DFT results

Within DFT-r2SCAN, NiB48As8 (Cm, monoclinic) is found to have an elastic shear modulus of 175 GPa and a Young's modulus (Y) of 403 GPa. Sr2Pt2Al (P21/c, monoclinic) was studied in DFT-r2SCAN, where its density equals 8.23 g cm⁻³, its E_hull (compound itself excluded from the hull) equals 8 meV/atom, its cohesive energy equals 4.67 eV/atom and its electronic density of states at the Fermi level N(E_F) equals 0.42 per eV per atom. Within DFT-HSE06, SrCa2CdS4 (Cmmm, orthorhombic) is found to have a computed smallest valence-to-conduction band separation at the same k-point of 3.50 eV and a computed band gap with SOC of 3.44 eV. Mg3Ni7B2C (Cm, monoclinic) (no spin) was studied in DFT-r2SCAN, where its mean atomic volume equals 11.2 Å³ per atom. HgSbAs (R3m) was studied in r2SCAN+D4, where its mean atomic volume equals 29.9 Å³ per atom. AlCrO3 (R3c, rhombohedral) (ion: O, by: vacancy, directions: 3) was studied in HSE06 (on a learned potential's structures, which DFT didn't relax again where its forces were small, with any size correction from that potential's own relaxations, and in HSE06's lattice) (remark: here with no correction for the supercell's size), where its HSE06 hybrid-functional 3D percolation barrier for oxygen vacancy hopping equals 1.27 eV. When LiMnPO4 (Pnma) is measured, the volume is 10.81 Å³/atom (diffraction). Within DFT-r2SCAN, LiMnPO4 (lithium manganese phosphate) (Cmcm, orthorhombic) is found to have a mean atomic volume of 10.4 Å³ per atom. WSeS (tungsten sulfoselenide) (P63mc, hexagonal) was studied in HSE06+D3, where its mean atomic volume equals 17.8 Å³ per atom. La17ScZn17GeSi18 (Pm) was studied in DFT-r2SCAN, where its elastic shear modulus equals 62 GPa and its Young's modulus (Y) equals 148 GPa. PbSm2ZrO7 (P4122, tetragonal) was studied in DFT-r2SCAN, where its formation energy per atom equals -3.04 eV/atom. The (100) surface of Ta2Mo16H3Te24 (P-1) was studied in DFT-r2SCAN, where its surface energy σ equals 0.30 J/m^2. Ca2Hg5In (Pmmn, orthorhombic) was studied in DFT-r2SCAN, where its density equals 10.18 g cm⁻³, its E_hull (compound itself excluded from the hull) equals 18 meV/atom, its cohesive energy equals 1.53 eV/atom and its electronic density of states at the Fermi level N(E_F) equals 0.40 per eV per atom.